## POCl3 [Pmn2_1, orthorhombic]
rev-vdW-DF2 results
average volume per atom: 27.7 Å³/atom

## ZrCa2S2Se2 [I4/mmm, tetragonal]
r2SCAN results
average volume per atom: 26.0 Å³/atom

## TaSi6CGe6 [R3m, rhombohedral]
MACE-MPA-0 (machine-learned potential) results
average volume per atom: 20.0 Å³/atom

## SeBr3 [Cm]
PET-OMAD-S+D3(BJ) (machine-learned potential) results
average volume per atom: 27.7 Å³/atom

## Sn2Ni4MgSr [R-3m, rhombohedral]
r2SCAN results
average volume per atom: 17.7 Å³/atom

## ZnSe [I4/m]
r2SCAN results
average volume per atom: 27.0 Å³/atom
experiment: ZnSe (F-43m): volume = 22.76 Å³/atom (diffraction)

## SnGaCuSe4 [I-4, tetragonal]
HSE06 results
average volume per atom: 25.4 Å³/atom

## Ag4HfSc5 [P4/mmm, tetragonal]
r2SCAN results
average volume per atom: 20.6 Å³/atom

## Al3TiHf4 [Fmmm, orthorhombic], ε_biax = +3% in the (001) plane
PBEsol results
average volume per atom: 19.1 Å³/atom

## Cu5AgNi2 [C2/m, monoclinic]
r2SCAN results
average volume per atom: 11.9 Å³/atom

## BiS2 (bismuth disulfide) [C2/m, monoclinic], ε_[001] = -0.8%, uniaxial
r2SCAN+D3(BJ) results
average volume per atom: 23.8 Å³/atom

## Zn2Hg5Te7 [R-3m, rhombohedral]
PET-OMat-S (machine-learned potential) results
average volume per atom: 27.8 Å³/atom

## TaNi2B4 [Immm], at 4.5 GPa
HSE06 results
average volume per atom: 8.4 Å³/atom

## VTaIn6O8 [Pmm2, orthorhombic]
r2SCAN results
average volume per atom: 19.2 Å³/atom

## LaNaCs2Br2Cl4 [I4/mmm, tetragonal]
LDA results
average volume per atom: 32.3 Å³/atom

## Cu2Ta [Fd-3m, cubic], ε_biax = -0.8% in the (110) plane
r2SCAN results
average volume per atom: 13.4 Å³/atom

## SnCu2Mn [I4/mmm, tetragonal]
PBEsol results
remark: not the ground state
average volume per atom: 14.3 Å³/atom
experiment: SnCu2Mn (Fm-3m): volume = 14.72 Å³/atom (diffraction)

## CrHfTi [Imma, orthorhombic]
PBEsol results
average volume per atom: 16.0 Å³/atom

## WSe3O12 [C2, monoclinic], ε_[001] = +1%, uniaxial
HSE06 results
average volume per atom: 9.6 Å³/atom

## AuCu2GeTe4 [I-42m], +1% biaxial strain in the (001) plane
r2SCAN results
average volume per atom: 27.6 Å³/atom

## X2 phase yttrium orthosilicate, ε_biax = +1% in the (010) plane
PET-MAD-S 1.6 (machine-learned potential) results
average volume per atom: 13.6 Å³/atom
experiment: unstrained Y2SiO5 (C2/c): volume = 13.32 Å³/atom (diffraction)

## Ga4In3P5As2 [R3m], -3% biaxial strain in the (0001) plane
PBEsol results
average volume per atom: 22.1 Å³/atom

## Ga4NiLa2Ge2 [I4/mmm, tetragonal]
r2SCAN results
average volume per atom: 20.5 Å³/atom

## Hf2RuGe [P21/m]
HSE06 results
average volume per atom: 18.4 Å³/atom